First-principles data

2H-GaCuO₂ (#194), Ti_Ga center, site fraction 1/8 / GGA-PBEsol (remark: doubtful: the moment doesn't fit the electron count, so bands are partly filled on this k-mesh) / computed widest gap near the Fermi level: 1.045 eV / computed gap between filled and empty levels: 0.000 eV; vs experiment: undoped GaCuO2 (phase not stated): optical gap 3.6 eV (direct absorption edge, at F and L points)
Au3Cu (Pm-3m), Ni substituting for Au, 1 in 24 / r2SCAN+rVV10 / substitution energy: 0.24 eV
AlMo₃W₂N₆ (#156), V_W× center (site 1 of 2), supercell size: 48 atoms, reference: pure elements / GGA-PBEsol / formation energy: 1.16 eV
BaHfS3 (Cmmm), Nb substituting for Hf, 1 in 6 / DFT-LDA (remark: doubtful: it includes the strain energy of another functional's geometry) / substitution energy: 2.09 eV
HfSiC2 (P63mc), Sn substituting for Si (site 2 of 2), 1 in 12 / HSE / computed widest gap near the Fermi level: 1.647 eV / computed gap between filled and empty levels: 1.647 eV
TaVCrC2 (R3m) / PBEsol+DMFT / largest lasting moment of a d shell in the paramagnet: 0.365 μB / largest instantaneous moment of a d shell: 1.935 μB / mass enhancement of the quasiparticles: 1.233
IrCoTa₂Ge₂ (#35) / MACE-MPA-0 (machine-learned potential) / bulk modulus: 153 GPa
Ru₂ZrSc (#225) / r²SCAN / volume: 16.8 Å³ per atom
Nb2S (P4/nmm), (100) surface, 8.3 Å film / DFT-LDA / density of states within about 0.2 eV of the Fermi level: 0.675 states/eV per atom
GaAgP₂S₆ (#5) / N12-SX / electron effective mass: 0.43 electron masses
Ga₂O₃ (#160), V_O× center (site 2 of 3), supercell of 35 atoms, under gallium-rich conditions / r²SCAN / formation energy: 0.43 eV
Y₆CaSe₈ (#225), V_Ca× center, supercell of 60 atoms / GGA-PBEsol (remark: doubtful) / density of states within about 0.4 eV of the Fermi level: 0.387 states/eV per atom
CoCu3Al4 (P4/mmm), (110) surface, 6.2 Å film / WC (remark: doubtful: it includes the strain energy of another functional's geometry) / surface energy: 1.56 J/m²
(101̄0) AlZn₃Sc₂ surface (#194), 13.6 Å slab / MS-B86bl / density of states within about 0.2 eV of the Fermi level: 0.853 states/eV per atom
(112̄0) ordered CdS₀.₂Te₀.₈ surface (#160), 9.0 Å slab / DFT-LDA (remark: doubtful: it includes the strain energy of another functional's geometry) / surface energy: 0.31 J/m²
YLaGeSe (#160), Si_Ge center, site fraction 1/7 / vdW-DF3-opt2 (remark: doubtful: the average over energy may be far from the value at the Fermi level itself, and can even change the other way) / density of states within about 0.4 eV of the Fermi level: 0.343 states/eV per atom
Co2CrS4 (P-42m) / HSE (remark: doubtful) / magnetic moment: 0.57 μB per atom
mohite (SnCu₂S₃) / r²SCAN / lattice constant a: 6.642 Å / lattice constant b: 11.51 Å / lattice constant c: 6.665 Å; vs experiment: a = 6.653, b = 11.537, c = 6.665 Å (single crystal, single-crystal X-ray diffraction, on the paper's own axes)
Sc₇Y₃ (#12) / GGA-PBEsol / lowest optical phonon at the zone centre (negative if imaginary): 74.71 cm⁻¹
Al₅P₂As₂Sb (#8), Ge_P center (site 1 of 2), site fraction 1/10 / GGA-PBEsol / substitution energy: 1.85 eV
In₄Au₆PdCu₅ (#69) / r²SCAN (remark: doubtful) / density of states within about 0.4 eV of the Fermi level: 0.328 states/eV per atom / energy of mixing from Pd3Au3In2 and Cu3Au3In2 in the Pmmm structure: 3.515 meV/atom
Nb₄VO₁₂ (#1), Ti_Nb center (site 2 of 4), site fraction 1/8 / r2SCAN+D3(BJ)-ATM / substitution energy: -0.36 eV
CePdAl3 (I4mm), (100) surface, 8.5 Å film / MS-PBEl (remark: doubtful: it includes the strain energy of another functional's geometry) / surface energy: 1.45 J/m²
Nb₁₄TaSb (#123), V_Nb× center (site 1 of 5), supercell of 32 atoms / HSEsol / density of states within about 0.4 eV of the Fermi level: 0.850 states/eV per atom